{"compound": "wurtzite AlAs", "space_group": "P6₃mc", "system": "ε_biax = +3% in the (0001) plane", "method": "PBE+D2", "volume [Å³ per atom]": 23.5, "measured": "unstrained AlAs (F-43m): volume 22.67 Å³/atom (diffraction)"}